Calculations on kesterite Cu2ZnSnSe4 (I-4, no. 82) ([110], [001] shear strain component = +3%) with PET-OMAD-S+D3(BJ) (machine-learned potential) (remark: without LO-TO splitting) yield a top optical phonon of 233 cm⁻¹. In experiments on unstrained Cu2ZnSnSe4 (I-4), the highest zone-centre phonon is 236 cm⁻¹ (powder, Raman).
Calculations on CdSnAs2 (P-4m2) with PBEsol (remark: without LO-TO splitting) yield a top optical phonon of 220 cm⁻¹.
With PBEsol, we obtain for orthorhombic HfCoZn intermetallic (Cmcm, no. 63) (uniaxial strain ∥ [100]: -0.75%) (remark: without LO-TO splitting) a top optical phonon of 274 cm⁻¹.
With PBEsol, we obtain for MnPtNi2 (P4/mmm) (remark: without LO-TO splitting) a top optical phonon of 266 cm⁻¹.
With PET-OMAD-S (machine-learned potential), we obtain for rhombohedral beryllium zinc selenide (BeZn4Se5) (R3m, no. 160) (remark: without LO-TO splitting) a top optical phonon of 519 cm⁻¹.
Calculations on NbAu3 (P4/mmm) with HISS (remark: without LO-TO splitting) yield a top optical phonon of 202 cm⁻¹.
Calculations on orthorhombic barium calcium sulfide (Ba2CaS3) (Immm, no. 71) with r2SCAN (remark: without LO-TO splitting) yield a top optical phonon of 230 cm⁻¹.
Calculations on B2 PdCu (Pm-3m) with LDA (remark: without LO-TO splitting) yield a top optical phonon of 230 cm⁻¹.
With PBEsol, we obtain for rhombohedral PtSn3S7Se (R3m, no. 160) (remark: without LO-TO splitting) a top optical phonon of 335 cm⁻¹.
Calculations on AuCu5 (P-62m) (on the lattice of AuZn5) with PBEsol (remark: without LO-TO splitting) yield a top optical phonon of 161 cm⁻¹.
With rVV10, we obtain for monoclinic InSbS4 (P2/m, no. 10) (uniaxial strain ∥ [010]: -0.5%) (remark: without LO-TO splitting) a top optical phonon of 311 cm⁻¹.
With PBEsol, we obtain for CaNi4O8 (R-3m) (-0.5% uniaxial strain along [0001]) (remark: without LO-TO splitting) a top optical phonon of 608 cm⁻¹.
Calculations on 1T-VSe2 (uniaxial strain ∥ [0001]: +2%) with r2SCAN+D3(BJ) (remark: without LO-TO splitting) yield a top optical phonon of 318 cm⁻¹.
With PBEsol, we obtain for hexagonal Mo4InB2P (P-6m2, no. 187) (remark: without LO-TO splitting) a top optical phonon of 658 cm⁻¹.
With SevenNet-l3i5 (machine-learned potential), we obtain for rhombohedral B4PAs2Sb (R3m, no. 160) (biaxially strained by +0.5% in the (11-20) plane) (remark: without LO-TO splitting) a top optical phonon of 720 cm⁻¹.
Calculations on Ni2AgZn (P4/mmm) (at 6 GPa) with PBEsol (remark: without LO-TO splitting) yield a top optical phonon of 275 cm⁻¹.
With PBEsol, we obtain for rhombohedral barium palladium hydride (BaPdH6) (R-3m, no. 166) (at the lattice parameters of SrPdH6) (remark: without LO-TO splitting) a top optical phonon of 1977 cm⁻¹.
Calculations on tetragonal MgPd4Zn2Ga intermetallic (P4/mmm, no. 123) with MACE-MPA-0 (machine-learned potential) (remark: without LO-TO splitting) yield a top optical phonon of 254 cm⁻¹.
Calculations on GaAl2As2Sb (Cm) with PBEsol (remark: without LO-TO splitting) yield a top optical phonon of 351 cm⁻¹.
Calculations on orthorhombic CGe5Si2 (Pmm2, no. 25) with PET-OMat-S (machine-learned potential) (remark: without LO-TO splitting) yield a top optical phonon of 563 cm⁻¹.
Calculations on tetragonal CaZrPt2Sn intermetallic (I-4m2, no. 119) with PET-OMat-S (machine-learned potential) (remark: without LO-TO splitting) yield a top optical phonon of 197 cm⁻¹.
With PBEsol, we obtain for NaLuS2 (R-3m) (remark: without LO-TO splitting) a top optical phonon of 283 cm⁻¹.
With PET-OMat-S (machine-learned potential), we obtain for rhombohedral calcium copper aluminum germanide (CaCuAl4Ge2) (R-3m, no. 166) (at the lattice parameters of CaAuAl4Ge2) (remark: without LO-TO splitting) a top optical phonon of 274 cm⁻¹.
Calculations on monoclinic Rb2SBr4I2 (C2/m, no. 12) with optB88-vdW (remark: without LO-TO splitting) yield a top optical phonon of 279 cm⁻¹.
Calculations on tetragonal In2GaAsP2 (I-4m2, no. 119) with HSE06 (remark: without LO-TO splitting) yield a top optical phonon of 339 cm⁻¹.
Calculations on monoclinic Nb4Pt intermetallic (C2/m, no. 12) with MACE-MPA-0 (machine-learned potential) (remark: without LO-TO splitting) yield a top optical phonon of 214 cm⁻¹.
With PBEsol, we obtain for Sn3C (Imm2) (remark: without LO-TO splitting) a top optical phonon of 1473 cm⁻¹.
Calculations on rhombohedral Al5P2As2Sb (R3m, no. 160) with MACE-MPA-0 (machine-learned potential) (remark: without LO-TO splitting) yield a top optical phonon of 436 cm⁻¹.
Calculations on rhombohedral magnesium cadmium mercury sulfide (MgCdHg3S5) (R3m, no. 160) (biaxially strained by -1.5% in the (10-10) plane) with PET-MAD-S 1.6 (machine-learned potential) (remark: without LO-TO splitting) yield a top optical phonon of 363 cm⁻¹.
With PBEsol, we obtain for orthorhombic ordered Cd0.4Zn0.6S (Imm2, no. 44) (remark: without LO-TO splitting) a top optical phonon of 326 cm⁻¹.
With r2SCAN, we obtain for rhombohedral potassium indium chloride (KInCl3) (R3, no. 146) (biaxially strained by +1% in the (0001) plane) (remark: without LO-TO splitting) a top optical phonon of 259 cm⁻¹.
Calculations on orthorhombic calcium zinc silicide (Ca2ZnSi) (Amm2, no. 38) with PBEsol (remark: without LO-TO splitting) yield a top optical phonon of 290 cm⁻¹.